Computed values

Experiment gives Ba3GeO (Pnma) a band gap of 0.58 eV (orthorhombic inverse perovskite, ceramic, 300 K, diffuse reflectance). According to PBEsol, orthorhombic antiperovskite Ba3GeO has a calculated band-gap energy of 0.2 eV. At the PBEsol level, the (11-20) surface of MgCd2HgTe4 (R3m) (11.5 Å film) shows an ionization energy of 5.2 eV. At the PET-OMat-S (machine-learned potential) level, the (100) surface of Nb8Mn (I4/mmm, #139) (film thickness 19.3 Å) shows a surface energy σ of 2.2 J/m^2. At the vdW-DF-cx level, K2AuI3Br2 (P-1, #2) shows a calculated band-gap energy of 0.3 eV. At the r2SCAN+D4 level, v_Cu^× (site 1 of 2) in ordered Cu3In0.5Ga0.5 (P-6m2, #187) (24 atoms per supercell, pure elements as reference) shows a defect formation enthalpy ΔH_f of 0.8 eV. According to r2SCAN, a neutral P-on-B antisite in InBPAs (Pmm2) (32-atom cell) has an average outward movement of the atoms coordinating the defect site of 0.236 Å and a maximum atomic displacement in the host lattice of 0.479 Å. At the HSE06+D3(BJ) level, a nanosheet of ZrCl (P-3m1, #164) (3 monolayers) shows a calculated band-gap energy of 0.0 eV. According to CAM-B3LYP, MgAsSe3 (R-3, #148) has a threshold energy for strong absorption (10 per micrometer) of 5.473 eV, a R at 589 nm of 15.87 %, a refractive index n (λ = 589 nm) of 2.324, a 589 nm extinction coefficient of 0.000, a refractive index n (λ = 193 nm) of 2.760 and a 193 nm extinction coefficient of 1.098. According to PBEsol, the (100) surface of Ti2In5 (P4/mbm, #127) (film thickness 9.9 Å) has a DOS near E_F (about ±0.2 eV) of 0.972 states/eV per atom. According to r2SCAN+SOC, a neutral Ta-on-W antisite in Ta5W2 (R-3m) (28-atom cell, W-rich) (remark: doubtful: it includes the strain energy of another functional's geometry) has a defect formation enthalpy ΔH_f of 0.3 eV. At the r2SCAN level, a neutral Ar interstitial in Y2Pd5Si2 (P4/mmm) (36-atom cell) shows a maximum atomic displacement in the host lattice of 0.484 Å. At the HSE06 level, v_Zr^× (next to 6 Mg and 6 Zr) in Mg4Zr5 (I4/mmm, #139) (27-atom host supercell, Zr-rich regime) (remark: doubtful: it includes the strain energy of another functional's geometry) shows a defect formation enthalpy ΔH_f of 1.5 eV. At the vdW-DF3-opt2 level, Ti_Hf^× (site 1 of 3) in Hf5Ti2C7 (P-1, #2) (42 atoms per supercell, pure elements as reference) (remark: doubtful: it includes the strain energy of another functional's geometry) shows a defect formation enthalpy ΔH_f of 0.5 eV. At the HSE06 level, I_S in Cd2HgSTe2 (I-4m2, #119) (substituted fraction x = 1/5) shows a calculated largest E_g near the Fermi energy of 0.759 eV and a calculated energy gap between occupied and unoccupied states of 0.000 eV. In the lab, undoped In0.8Ga0.2P (alloy, F-43m) shows a band gap of 1.54 eV (single crystal, 300 K, direct, absorption). According to PBE0, Al_In in ordered In0.8Ga0.2P (I-4, #82) (25% Al-doped) has a calculated largest E_g near the Fermi energy of 2.725 eV and a calculated energy gap between occupied and unoccupied states of 2.725 eV. At the sX-LDA level, Zn2PbGeAs4 (C2) shows a calculated band-gap energy of 0.2 eV. At the WC level, the (110) surface of YSc4Hf (Amm2, #38) (film thickness 8.3 Å) shows a DOS near E_F (about ±0.2 eV) of 1.898 states/eV per atom. According to TASK, the (110) surface of SrGeN2 (I-42d, #122) (film thickness 8.0 Å) has an EA of 0.8 eV. At the LDA level, Sn substituting for Ti in a sheet of TiZrTaSe6 (1 in 4) shows an E_vac − E_F of 5.3 eV. According to r2SCAN+rVV10, Cu_i^× in TiMoSeTe3 (P-1, #2) (24 atoms per supercell) has a maximum atomic displacement in the host lattice of 0.147 Å. According to r2SCAN, Ga_Si in ZrCo3Si2 (P6/mmm, #191) (substituted fraction x = 1/12) has a lattice parameter along the a axis of 4.975 Å, a c of 3.543 Å, an average distance from the impurity site to the 6 nearest atoms of 2.339 Å and a change in cell volume per atom of 0.682 %. At the r2SCAN level, Fe_Ni in MnNiN2 (I-42d, #122) (substituted fraction x = 1/8) shows a lattice parameter along the a axis of 4.263 Å, a c of 8.452 Å, an average distance from the impurity site to the 4 nearest atoms of 1.822 Å and a change in cell volume per atom of -0.368 %. According to SevenNet-0 (machine-learned potential), ordered ZnSn0.5Ge0.5As2 (I-4, #82) has a B_0 of 52 GPa. According to v2-sregTM, Ru_Al in Co2AlSi2 (P-3m1, #164) (substituted fraction x = 1/6) has a DOS near E_F (about ±0.4 eV) of 0.403 states/eV per atom, a spin polarization around the Fermi energy of -6.20 %, a total spin moment m_s of the cell of 2.948 μB and a largest single-site spin moment (m_max) of 1.335 μB. At the PBEsol level, Li_Cu (site 1 of 3) in La2AuCu4Sn3 (C222, #21) (substituted fraction x = 1/12) shows a DOS near E_F (about ±0.4 eV) of 0.456 states/eV per atom. According to HSE06, B_Si (site 2 of 5) in Sn2Si5 (C2/m, #12) (substituted fraction x = 1/30) has a calculated largest E_g near the Fermi energy of 0.441 eV and a calculated energy gap between occupied and unoccupied states of 0.000 eV. At the PBEsol level, the (10-10) surface of CaPt2In (P63/mmc) (3.9 Å film) (remark: doubtful) shows a DOS near E_F (about ±0.2 eV) of 0.606 states/eV per atom. According to r2SCAN, Mn4VFeGe2N2 (I422, #97) (remark: doubtful: the cells may be in different spin or electronic states, so their differences needn't come from the stated change) has a mixing energy relative to Mn2FeGeN and Mn2VGeN in the I4/mcm structure of -104.9 meV atom⁻¹. At the MS0 level, the (110) surface of Ba2SrMg (P4/mmm, #123) (film thickness 9.2 Å) (remark: doubtful: it includes the strain energy of another functional's geometry) shows a surface energy σ of 0.4 J/m^2. According to HISS, the (100) surface of Rb2NaMnF6 (I4/mmm, #139) (film thickness 5.9 Å) has a largest single-site spin moment (m_max) of 3.442 μB. According to LDA+U, the (100) surface of TbCo2B2 (I4/mmm) (3.5 Å film) (remark: not the ground state) has an E_vac − E_F of 3.6 eV. At the PET-MAD-S 1.6 (machine-learned potential) level, the (010) surface of SrSb2 (P2_1/m, #11) (film thickness 6.5 Å) shows a surface energy σ of 0.6 J/m^2.